Simulation summary

PBEsol gives rock-salt NbC [Fm-3m] a volume per atom of 11.0 Å3/atom. Measurements on it find a volume of 11.16 Å³/atom (diffraction).
MACE-MPA-0 (machine-learned potential) gives CoRuAl2 [P4/mmm] (uniaxial strain ε = -3% along [001]) a volume per atom of 12.5 Å3/atom.
RPBE predicts that K2OsH5Br [I4mm] (remark: not the ground state) has a volume per atom of 20.3 Å3/atom.
LDA gives VSn2S6 [P-3m1] (at 3 GPa) a volume per atom of 18.5 Å3/atom.
PET-OMat-S (machine-learned potential) predicts that MnFe2Pd3Ni6 [Pmm2] ((001) in-plane biaxial strain of +0.8%) has a volume per atom of 12.5 Å3/atom.
PBE predicts that Na3CuBr4 [P-43m] has a volume per atom of 32.4 Å3/atom.
PET-OMat-S (machine-learned potential) predicts that Ca2FeCoO6 [Fm-3m] has a volume per atom of 11.0 Å3/atom.
PBE gives Mg6ZnS7 [R-3m] ((0001) in-plane biaxial strain of -1.5%) a volume per atom of 17.3 Å3/atom.
PBE predicts that RhO2 [P42/mnm] has a volume per atom of 10.7 Å3/atom.
rigid-ion Morse (force field) predicts that ZrGeO4 [I-4m2] (remark: doubtful: it relaxed to a cell whose proportions differ from the given one's by over 8%) has a volume per atom of 12.3 Å3/atom. Experiment gives ZrGeO4 (I41/a) a volume of 10.41 Å³/atom (diffraction).
LDA gives PdSb2S6 [C2/m] a volume per atom of 20.5 Å3/atom.
PET-MAD-S 1.6 (machine-learned potential) predicts that Cu3N [Pm-3m] has a volume per atom of 13.4 Å3/atom. As measured, it has a volume of 13.87 Å³/atom (diffraction).
PBEsol predicts that Pt4Ga7Al [Amm2] has a volume per atom of 17.3 Å3/atom.
MACE-MPA-0 (machine-learned potential) gives AuSbW2O8 [P2] a volume per atom of 14.4 Å3/atom.
PET-OMAD-S (machine-learned potential) gives TiTaGe2 [Pmm2] a volume per atom of 16.0 Å3/atom.
CHGNet 0.3.0+D3(BJ) (machine-learned potential) gives HfS3 [P21/m] (-3% uniaxial strain along [001]) a volume per atom of 19.3 Å3/atom.
PBEsol predicts that LaVO2S [P4/mmm] (under 4 GPa) has a volume per atom of 13.7 Å3/atom.
PBEsol gives InGaO3 [R32] ((0001) in-plane biaxial strain of +1%) a volume per atom of 11.3 Å3/atom. As measured, unstrained InGaO3 (P63/mmc) has a volume of 11.42 Å³/atom (diffraction).
rev-vdW-DF2 gives Ge2As2Te5 [P-3m1] a volume per atom of 27.6 Å3/atom.
revPBE gives epsilon-TiH2 [I4/mmm] ((110) in-plane biaxial strain of -1%) a volume per atom of 7.3 Å3/atom. Experimentally, unstrained TiH2 (I4/mmm) has a volume of 7.25 Å³/atom (diffraction).
PET-MAD-S 1.6 (machine-learned potential) gives Al3GaO6 [R-3] ((0001) in-plane biaxial strain of -1%) a volume per atom of 8.7 Å3/atom.
WC predicts that GaNbC2 [P6_3mc] ((11-20) in-plane biaxial strain of -1.5%) has a volume per atom of 13.1 Å3/atom.
r²SCAN gives CdZn9 [Amm2] (under 5 GPa) a volume per atom of 14.2 Å3/atom.
MACE-MPA-0+D3(BJ) (machine-learned potential) gives Mo2S3Se [P3m1] a volume per atom of 18.3 Å3/atom.